Computed values

VSSe (P-6m2) by PBE -> magnetic moment per atom 0.2 μ_B/atom
Ti2W5 (Fmmm), +2% uniaxial strain along [100], other dimensions held by PET-OMAD-S (machine-learned potential) -> E_strained − E_unstrained 6.323 meV/atom, uniaxial tensile stress (negative in compression) 6.362 GPa
rhombohedral GaAl3O6 (R-3), +1% axial strain in the [11-20] direction by PET-OMAD-S (machine-learned potential) -> cell volume per atom 9 Å³/atom
rutile molybdenum dioxide (P42/mnm) by LAK -> cell volume per atom 12 Å³/atom; vs experiment: volume = 11.02 Å³/atom (diffraction)
tetragonal Ca2MoFeSi2 (P-4m2), external pressure of 6 GPa by PBE -> average DOS within approximately ±0.2 eV of the Fermi level 0.616 states/eV per atom, spin polarization around the Fermi energy 35.83 %, largest single-site spin moment (m_max) 2.250 Bohr magnetons
Ti2N2O (Cmc21), +2% uniaxial strain along [100], other dimensions held by PBEsol (remark: doubtful: the k-points may have missed a band edge, or a crossing of bands) -> effective mass of electrons 0.95 m_e
rhombohedral AlCu (R-3m), +1% equibiaxial strain in (10-10) by CHGNet 0.3.0 (machine-learned potential) -> cell volume per atom 14 Å³/atom; vs experiment: unstrained AlCu (C2/m): volume = 14.03 Å³/atom (diffraction)
TiTa3O8 (P2/m) by PBE -> calculated Eg 0.0 eV
HfTi3Si4 (Pmmm), +1% biaxial strain in the (001) plane by PET-MAD-S 1.6 (machine-learned potential) -> cell volume per atom 15 Å³/atom
tetragonal WMoO6 (P4/mmm) by PET-OMat-S (machine-learned potential) (remark: without LO-TO splitting) -> highest phonon wavenumber at q = 0 (without LO–TO splitting) 910 cm⁻¹
Mn3Fe3GaGe (P4mm), +1.5% biaxial strain in the (001) plane by PBE -> average DOS within approximately ±0.2 eV of the Fermi level 0.748 states/eV per atom, spin polarization around the Fermi energy 25.28 %, largest single-site spin moment (m_max) 2.106 Bohr magnetons, E_strained − E_unstrained 2.402 meV/atom, half-trace of the in-plane stress tensor (compression negative) 1.921 GPa
rhombohedral ZrTaCSi (R3m) by AM05 -> average DOS within approximately ±0.2 eV of the Fermi level 0.638 states/eV per atom, mean Fermi speed 4.087 10⁵ m/s
Ga3AlS6 (Cm) by SevenNet-0 (machine-learned potential) -> modulus of rigidity (Hill average) 25.43 GPa, aggregate Young's modulus Y (VRH) 67.54 GPa, Hill-averaged Poisson ratio 0.328, longitudinal wave velocity of the polycrystalline aggregate 5.228 km/s, aggregate shear-wave velocity VS 2.647 km/s, Debye temperature from elastic constants 327.6 K
tetragonal MoFe2Al (I4/mmm), +1.5% equibiaxial strain in (001) by PBEsol -> relative change in the (001) interplanar spacing -1.088 %
Ru4GeSi3 (R3), +1.5% uniaxial strain along [0001] by MACE-MPA-0 (machine-learned potential) -> E_strained − E_unstrained 2.888 meV/atom, uniaxial tensile stress (negative in compression) 4.428 GPa
monoclinic AlB2N2As (Cm) by HSE06 -> calculated minimum direct band gap 2.212 eV
rhombohedral SnSi5C6 (R3), -1.6% equibiaxial strain in (0001) by PBEsol -> cell volume per atom 11 Å³/atom
monoclinic CuCrO2F2 (P21/m) by PBE+U -> enthalpy of formation -1.9 eV per atom
calcite-type VBO3 (R-3c) by revPBE -> average DOS within approximately ±0.2 eV of the Fermi level 0.415 states/eV per atom, spin polarization around the Fermi energy 100 %, largest single-site spin moment (m_max) 1.873 Bohr magnetons
trigonal InAl2P3 (P3m1), +1% axial strain in the [1-100] direction by LAK -> cell volume per atom 23 Å³/atom
Cd2Hg2SeTe3 (Cm), +2.25% shear strain between [100] and [010] by Stillinger-Weber (force field) -> E_strained − E_unstrained 0.898 meV/atom, tangential stress 0.397 GPa
orthorhombic WMo3S8 (Pmm2) by GFN1-xTB (tight binding) (remark: doubtful: it relaxed to a cell whose proportions differ from the given one's by over 8%) -> mh* (harmonic average over directions) 0.943 m_e, modulus of rigidity (Hill average) 27.88 GPa, aggregate Young's modulus Y (VRH) 71.73 GPa, Hill-averaged Poisson ratio 0.286
orthorhombic Ti2SiGeO8 (Imm2), -3% equibiaxial strain in (001) by r²SCAN -> d_max from Ge to its first coordination shell 1.905 angstrom, relative change in the (001) interplanar spacing 2.206 %
orthorhombic W3Hf5Si6Ge2 (Pmm2) by r2SCAN+rVV10 -> average DOS within approximately ±0.4 eV of the Fermi level 0.391 states/eV per atom
hexagonal In (indium) (P6/mmm) by r²SCAN -> average DOS within approximately ±0.4 eV of the Fermi level 0.536 states/eV per atom, highest Γ-point phonon frequency of the simulation cell 118.4 cm⁻¹
cotunnite-type ZrO2 (Pnma) by BLYP -> cell volume per atom 11 Å³/atom; vs experiment: ZrO2 (P21/c): volume = 11.73 Å³/atom (298 K, diffraction)
rhombohedral CaSnO3 (calcium stannate) (R-3), external pressure of 3 GPa by PBEsol (remark: doubtful) -> mh* (harmonic average over directions) 2.056 m_e
trigonal Te (P3121) by PBEsol+D3(BJ) -> cell volume per atom 30 Å³/atom; vs experiment: volume = 33.94 Å³/atom (diffraction)
tetragonal ScPtSn2 (P4/mmm) by WC -> calculated Eg 0.0 eV
orthorhombic MgAg2 (Immm) by PET-OMat-S (machine-learned potential) (remark: doubtful) -> cell volume per atom 18 Å³/atom
cubic Mn3O4 (manganese(II,III) oxide) (Fd-3m) by LDA (remark: doubtful: it includes the strain energy of another functional's geometry) -> enthalpy of formation -1.7 eV per atom; vs experiment: Mn3O4 (I41/amd): formation enthalpy = -1387 kJ/mol (298 K)
HfVSi8C10 (Cm) by PET-OMat-S (machine-learned potential) -> cell volume per atom 11 Å³/atom